PBE+U run on LiNi₂SnF₉ (space group Cccm) finished: volume per atom = 11.7 A^3/atom
PBE run on ordered Sn₀.₂₅Si₀.₇₅ (space group P-3m1), in the unit cell of GeSi₃ finished: DOS near EF (about ±0.2 eV) = 0.108 states/eV per atom
PET-OMAD-S (machine-learned potential) run on Al₃PAs₂ (space group P3m1) finished: arithmetic mean of the Voigt and Reuss shear moduli = 37.54 GPa, polycrystalline Young's modulus (Hill) = 96.00 GPa, C11 = 130.4 GPa, C12 = 47.32 GPa, C13 = 39.19 GPa, C33 = 138.6 GPa
optB88-vdW run on Ga2AlPAs2 (space group I-4m2), +2% biaxial strain in the (001) plane finished: volume per atom = 23.4 A^3/atom
RPBE run on 10H-ZnS, initialized in form 1 of P63mc (remark: doubtful: it includes the strain energy of another functional's geometry) finished: ΔEf = -0.75 eV per atom [observed: ZnS (phase not stated): formation enthalpy -202.9 kJ/mol, or -1.051 eV/atom (298 K)]
PBE run on AuAgZn₂ (space group Fm-3m), (001)-plane biaxial strain: +2.4%, cell clamped out of plane finished: lowest zone-centre optic mode frequency (negative when imaginary) = 86.55 1/cm
PBEsol run on YFe₄Al₈ (space group I4/mmm) finished: DOS near EF (about ±0.4 eV) = 0.571 states/eV per atom, spin polarization ratio near the Fermi energy = -26.70 %, largest local spin magnetic moment μ_spin = 1.367 μ_B
r2SCAN run on Zn₄GeSiO₈ (space group I-4), +2% [110] uniaxial strain finished: volume per atom = 11.7 A^3/atom
PET-OMat-S (machine-learned potential) run on CuAl4 (space group I4/mmm) finished: volume per atom = 15.2 A^3/atom
r2SCAN run on Cd₃S₂Se (space group P3m1) finished: volume per atom = 26.6 A^3/atom
r2SCAN run on ordered Hf₀.₃₇₅Zr₀.₆₂₅N (space group P3m1) finished: ρ = 9.661 g/cm3, mean NN distance = 2.274 Å, cell parameter a = 3.166 Å, unit-cell parameter c = 21.85 Å
PET-OMat-S (machine-learned potential) run on rock-salt AgCl (space group Fm-3m) finished: volume per atom = 22.0 A^3/atom [observed: volume 21.33 Å³/atom (diffraction)]
SevenNet-l3i5 (machine-learned potential) run on HfNb2VO8 (space group Cmmm), +1.6% uniaxial strain along [001], other dimensions held finished: ΔE vs. the undeformed cell = 3.443 meV per atom, uniaxial normal stress (compression negative) = 5.650 GPa
PBE+D3(BJ) run on TaMoS₂Se₂ (space group P3m1) finished: cell parameter a = 3.290 Å, unit-cell parameter c = 12.32 Å, ρ = 7.178 g/cm3, mean NN distance = 2.477 Å
PBE run on CoRu (space group Pm-3m) finished: magnetic moment = 0.88 μ_B/atom
SevenNet-0 (machine-learned potential) run on Sn₂SSeTe₂ (space group C2/m) finished: arithmetic mean of the Voigt and Reuss shear moduli = 8.04 GPa, polycrystalline Young's modulus (Hill) = 21.44 GPa, Hill-averaged Poisson ratio = 0.333, longitudinal sound speed in the polycrystalline material = 2.413 km/s, transverse sound velocity vt of the polycrystalline aggregate = 1.207 km/s, elastic Debye temperature θD = 129.3 K
HSE06@PBE run on ordered In₀.₅Ga₀.₅Te, nanosheet (remark: doubtful) finished: E_vac − E_CBM = 3.67 eV
rev-vdW-DF2 run on NbMo₃S₇Se (space group P3m1) (remark: doubtful) finished: DOS near EF (about ±0.4 eV) = 0.189 states/eV per atom
r2SCAN run on RuIrO4 (space group Cmmm), -2.4% biaxial strain in the (010) plane finished: cell parameter a = 6.194 Å, lattice parameter b = 6.441 Å, unit-cell parameter c = 3.073 Å, ρ = 9.679 g/cm3, mean NN distance = 1.927 Å, shortest Ir nearest-neighbour distance = 1.958 Å
LDA run on CdI2-type VTe₂ finished: magnetic moment = 0.00 μ_B/atom
PBEsol+U run on spinel LiTi₂O₄ (space group Fd-3m), under biaxial strain of +4.5% in the (001) plane finished: DOS near EF (about ±0.4 eV) = 0.320 states/eV per atom
WC run on cubic perovskite CsMgF₃ finished: calculated Eg = 6.86 eV
PBE run on YLuO₃ (space group R3c), -1.5% [11-20] uniaxial strain (remark: doubtful: it includes the strain energy of another functional's geometry) finished: ΔE vs. the undeformed cell = 3.342 meV per atom
r2SCAN run on Sc₃CoC₄ (space group Immm), -2% [100] uniaxial strain finished: longest Sc–X distance (X = first-shell neighbor) = 2.370 Å, mean lateral strain ε_lat = 0.495 %
LDA run on AuCuO (space group Cmme) finished: ρ = 10.68 g/cm3, mean NN distance = 1.882 Å, cell parameter a = 6.019 Å, lattice parameter b = 6.846 Å, unit-cell parameter c = 4.173 Å, average distance from the Au site to its 2 nearest neighbors = 2.023 Å
PET-OMat-S (machine-learned potential) run on SrCoCO2 (space group P4/mmm) finished: lowest zone-centre optic mode frequency (negative when imaginary) = -199.8 1/cm
r2SCAN run on spinel Ge₃N₄ finished: calculated Eg = 2.69 eV
PBE+U run on TlFeNbO4 (space group P4322) finished: ΔEf = -2.09 eV per atom
PBE run on Nb₃MoCo₁₂ (space group P4/mmm), under biaxial strain of -1% in the (001) plane finished: volume per atom = 11.7 A^3/atom
r2SCAN run on AsNbO₄ (space group P-1) (remark: without LO-TO splitting) finished: highest Γ-point phonon frequency = 928 1/cm
optB88-vdW run on scheelite SrWO₄ (space group I4₁/a), +3.6% [001] uniaxial strain finished: harmonic average of the effective mass of holes over crystal directions = 2.447 m₀
MACE-MPA-0 (machine-learned potential) run on ordered Hg₀.₅Zn₀.₅S (space group P3m1), at 3 GPa finished: volume per atom = 22.3 A^3/atom